DFT results

| Crystal | Symmetry | System | measured | Method | Remark | Result |
|---|---|---|---|---|---|---|
| SnSi₅Ge₅C | Pm | -1% [100] uniaxial strain | - | GFN1-xTB (tight binding) | - | near-Fermi-level density of states (DOS, window half-width ≈ 0.4 eV) 0.148 states/eV per atom; strain energy 0.633 meV per atom; uniaxial tensile stress (negative in compression) -0.961 GPa |
| HfRh3 | Pm-3m | at 15 GPa | HfRh3 (Cu3Au type, Pm-3m) at ambient pressure: band gap = 0 eV (a metal, no gap) | PBEsol | - | calculated VBM–CBM gap 0.00 eV |
| ordered CaBr₁.₅Cl₀.₅ | Pm | +2.4% [001] uniaxial strain | - | revTPSS | - | calculated minimum direct energy gap 4.879 eV |
| tetragonal perovskite Ti₂LaLiO₆ | - | - | - | LDA | doubtful: it includes the strain energy of another functional's geometry | enthalpy of formation -3.34 eV per atom |
| RuLaBa₂O₆ | C2/m | - | ordered moment = 1.96 μB (for Ru, give or take 0.1, by neutron diffraction) | r2SCAN | - | maximum site-projected spin moment 2.099 μ_B; E − E(P-1) -0.01 meV per atom |
| ordered Sr₀.₅Ca₀.₅O | Pnma | - | - | PET-OMat-S (machine-learned potential) | - | volume 16.3 Å³/atom |
| NiCdO₂ | R-3m | +1.2% (0001) biaxial strain | - | PBE+U | - | maximum site-projected spin moment 1.729 μ_B; strain energy 2.638 meV per atom; mean in-plane normal stress in the tension-positive convention 3.028 GPa |
| perovskite RbMnF3 | Pm-3m | -4.5% biaxial strain in the (001) plane, other dimensions held | - | PET-OMat-S+D3(BJ) (machine-learned potential) | - | strain energy 34.99 meV per atom; mean in-plane normal stress in the tension-positive convention -9.060 GPa |
| NbTaNa₂O₆ | R-3 | - | - | PBE | doubtful | electron band mass 0.48 m_0 |
| GeSi₂O₆ | C222 | under biaxial strain of +3% in the (001) plane, other dimensions fixed | - | PBEsol | - | strain energy 18.89 meV per atom; mean in-plane normal stress in the tension-positive convention 7.005 GPa |
| Na₃SbSeS₃ | R3m | -1.5% (0001) biaxial strain | - | PBE+D3 | doubtful | electron band mass 0.81 m_0 |
| B₆Sb | R-3m | - | - | PET-MAD-S 1.6+D3(BJ) (machine-learned potential) | - | enthalpy of formation -0.03 eV per atom |
| Ge₂Si | C2/m | - | - | PBEsol | - | unit-cell parameter a 13.12 Å; b-axis length 3.966 Å; c-axis length 5.590 Å; ρ_calc 4.375 g/cm3; mean nearest-neighbour distance 2.389 Å; interaxial angle β in the conventional cell 115.2 deg |
| BaCaHf2O6 | Pmm2 | - | - | LDA | - | enthalpy of formation -3.83 eV per atom |
| Al₂LuYO₆ | I-42m | with the lattice vectors of LaLuAl₂O₆ | - | LDA | - | electron band mass 0.70 m_0 |
| θ-Ni₂Si | - | - | Ni2Si (anti-PbCl2 type, low-temperature form, Pnma): formation enthalpy = -132 kJ/mol (298 K) | LDA | - | enthalpy of formation -0.59 eV per atom |
| Pb₃Sr | Pm-3m | +3% (111) biaxial strain | unstrained Pb3Sr (P4/mmm): volume = 30.84 Å³/atom (diffraction) | r2SCAN | - | volume 32.7 Å³/atom |
| Al₄PAs₂Sb | Pm | - | - | PET-OMAD-S (machine-learned potential) | - | B0 66 GPa |
| Zn₃Pb₂SeTe₄ | Imm2 | - | - | PET-MAD-S 1.6 (machine-learned potential) | without LO-TO splitting | highest Γ-point phonon frequency 195 1/cm |
| Al₄PtCuCo₂ | P1 | +1.6% [001] uniaxial strain | - | PET-OMAD-S (machine-learned potential) | - | strain energy 1.970 meV per atom; uniaxial tensile stress (negative in compression) 3.083 GPa |
| wurtzite CdS | - | - | volume = 25.12 Å³/atom (diffraction) | PBE | - | volume 26.0 Å³/atom |
| AlLaCaO₄ | I4mm | - | - | r2SCAN+rVV10 | - | enthalpy of formation -3.60 eV per atom |
| GeSi2N4 | R3m | at 5 GPa | - | GFN1-xTB (tight binding) | - | volume 9.2 Å³/atom |
| TaNb2C3 | P-6m2 | - | - | r2SCAN | - | B0 287 GPa |